Calculated properties

KInTe2O6 (Pnma) by HSE06+D3 → formation energy per atom -1.41 eV atom⁻¹
Pd3Gd (Pm-3m) by PET-OMATPES (a learned potential that was trained on r²SCAN), at its own relaxed structure and not DFT's → formation energy per atom -0.86 eV atom⁻¹; vs experimental value: formation enthalpy -319 kJ/mol, or -0.826 eV/atom (powder, direct synthesis calorimetry)